Calculated properties

1. cubic lutetium dihydride: RPBE longitudinal velocity of sound 4.22 km s⁻¹, shear sound velocity 2.51 km s⁻¹, Debye temperature θD 372 K; vs measured: Debye temperature 361 K
2. marokite (CaMn2O4): vdW-DF-cx longitudinal velocity of sound 6.71 km s⁻¹, shear sound velocity 3.89 km s⁻¹, Debye temperature θD 579 K
3. tetragonal diiron arsenide (P4/nmm, tetragonal): rVV10 longitudinal velocity of sound 4.82 km s⁻¹, shear sound velocity 2.13 km s⁻¹, Debye temperature θD 298 K; vs measured: Debye temperature 296 K (polycrystal, calorimetric, low-temperature specific heat)
4. Ce3Pd3Bi4 (I-43d): LDA longitudinal velocity of sound 3.69 km s⁻¹, shear sound velocity 1.94 km s⁻¹, Debye temperature θD 225 K
5. rock-salt quicklime: vdW-DF2 longitudinal velocity of sound 7.97 km s⁻¹, shear sound velocity 4.81 km s⁻¹, Debye temperature θD 650 K; vs measured: longitudinal speed of sound 8.211 km/s (rock salt, 298 K, Hill average of single-crystal constants, pulse ultrasonics), transverse speed of sound 4.93 km/s (rock salt, polycrystal), Debye temperature 654 K (lime, polycrystal, 298 K, from elastic constants, 98% dense)
6. berthierite (FeSb2S4): optB88-vdW longitudinal velocity of sound 4.22 km s⁻¹, shear sound velocity 2.38 km s⁻¹, Debye temperature θD 286 K; vs measured: Debye temperature 247 K (orthorhombic berthierite, ceramic, calorimetric, heat capacity below 6 K)
7. cubic SrF2 (Fm-3m): revPBE longitudinal velocity of sound 4.89 km s⁻¹, shear sound velocity 2.70 km s⁻¹, Debye temperature θD 344 K; vs measured: longitudinal speed of sound 5.208 km/s (fluorite, 300 K, Hill average of single-crystal constants, ultrasonic pulse), transverse speed of sound 2.92 km/s (fluorite), Debye temperature 378 K (cubic, single crystal)
8. orthorhombic LuNiC2 (Amm2, orthorhombic): revPBE longitudinal velocity of sound 5.58 km s⁻¹, shear sound velocity 3.24 km s⁻¹, Debye temperature θD 464 K; vs measured: LuNiC2 (monoclinic CDW superstructure, Cm): Debye temperature 500 K (single crystal, calorimetric, low temperature specific heat)
9. cubic cadmium fluoride: vdW-DF-cx longitudinal velocity of sound 4.78 km s⁻¹, shear sound velocity 2.19 km s⁻¹, Debye temperature θD 305 K; vs measured: longitudinal speed of sound 4.838 km/s (fluorite, 295 K, Hill average of single-crystal constants, ultrasonic pulse), transverse speed of sound 2.274 km/s (fluorite, 295 K, Hill average of single-crystal constants, ultrasonic pulse), Debye temperature 321.9 K (fluorite, 295 K, from elastic constants, Hill average of single-crystal constants, ultrasonic pulse)
10. fluorite-type cobalt disilicide: PBE longitudinal velocity of sound 7.39 km s⁻¹, shear sound velocity 3.70 km s⁻¹, Debye temperature θD 523 K; vs measured: Debye temperature 520 K (calorimetric, low-temperature specific heat)
11. pyrite iron(II) disulfide: r²SCAN+D4 longitudinal velocity of sound 8.40 km s⁻¹, shear sound velocity 5.41 km s⁻¹, Debye temperature θD 748 K; vs measured: longitudinal speed of sound 7.865 km/s (295 K, Voigt-Reuss-Hill average of measured elastic constants), transverse speed of sound 5.01 km/s (from the shear modulus and density), Debye temperature 630 K (representative value)
12. Ni2NbSn (Fm-3m): PBEsol longitudinal velocity of sound 5.09 km s⁻¹, shear sound velocity 2.06 km s⁻¹, Debye temperature θD 273 K; vs measured: Debye temperature 206 K (calorimetric, low-temperature specific heat)
13. vulcanite copper monotelluride (Pmmn, orthorhombic): rVV10 longitudinal velocity of sound 2.73 km s⁻¹, shear sound velocity 1.46 km s⁻¹, Debye temperature θD 165 K
14. orthorhombic samarium chromite (Pnma, orthorhombic): MS2 longitudinal velocity of sound 6.70 km s⁻¹, shear sound velocity 3.65 km s⁻¹, Debye temperature θD 540 K
15. α-cobalt (P63/mmc, hexagonal): RPBE longitudinal velocity of sound 6.07 km s⁻¹, shear sound velocity 3.30 km s⁻¹, Debye temperature θD 489 K; vs measured: longitudinal speed of sound 5798 m/s (hcp, polycrystal), transverse speed of sound 3.04 km/s (polycrystal), Debye temperature 452 K (hcp, 0 K, calorimetric)
16. pyrochlore neodymium zirconate: rVV10 longitudinal velocity of sound 6.75 km s⁻¹, shear sound velocity 3.77 km s⁻¹, Debye temperature θD 515 K; vs measured: Debye temperature 514 K (pyrochlore, powder, calorimetric, heat capacity)
17. tetragonal LaCoGe3 (I4mm, tetragonal): RPBE longitudinal velocity of sound 4.68 km s⁻¹, shear sound velocity 2.68 km s⁻¹, Debye temperature θD 329 K
18. filled skutterudite LaOs4Sb12: PBE longitudinal velocity of sound 4.28 km s⁻¹, shear sound velocity 2.40 km s⁻¹, Debye temperature θD 271 K; vs measured: Debye temperature 270 K (single crystal, calorimetric, relaxation calorimetry)
19. theta-Fe4Al13 (C2/m): AM05 longitudinal velocity of sound 7.78 km s⁻¹, shear sound velocity 4.53 km s⁻¹, Debye temperature θD 619 K
20. hexagonal close-packed rhenium: rVV10 longitudinal velocity of sound 5.36 km s⁻¹, shear sound velocity 2.91 km s⁻¹, Debye temperature θD 388 K; vs measured: longitudinal speed of sound 5.3 km/s, transverse speed of sound 2930 m/s, or 2.93 km/s (hcp), Debye temperature 416 K (compiled low-temperature limit)
21. orthorhombic divanadium carbide (Pbcn, orthorhombic): MS2 longitudinal velocity of sound 8.56 km s⁻¹, shear sound velocity 4.63 km s⁻¹, Debye temperature θD 696 K; vs measured: V2C (phase not stated): Debye temperature 490 K (calorimetric, low-temperature specific heat)
22. tetragonal TiRh (P4/mmm, tetragonal): BEEF-vdW longitudinal velocity of sound 5.46 km s⁻¹, shear sound velocity 2.39 km s⁻¹, Debye temperature θD 325 K; vs measured: TiRh (phase not stated): Debye temperature 383 K (calorimetric)
23. antifluorite magnesium silicide: vdW-DF-cx longitudinal velocity of sound 7.63 km s⁻¹, shear sound velocity 4.82 km s⁻¹, Debye temperature θD 569 K; vs measured: Debye temperature 578 K (from elastic constants, from measured elastic constants)
24. C15 HfZn2 (Fd-3m): optB86b-vdW longitudinal velocity of sound 4.35 km s⁻¹, shear sound velocity 2.40 km s⁻¹, Debye temperature θD 315 K; vs measured: Debye temperature 289 K (cubic Laves, MgCu2 type, calorimetric, low-temperature heat capacity)